Be2PN3 [#36]; r²SCAN; a 8.428 Å; unit-cell parameter b 4.873 Å; c-axis lattice parameter 4.564 Å [experiment: a = 8.461, b = 4.878, c = 4.569 Å (powder X-ray diffraction, on the paper's own axes)]
TaNbWMo3(100) surface [#11], 13.5 Å film; vdW-DF2 (remark: doubtful: it includes the strain energy of another functional's geometry); γ_surf 2.30 J/m²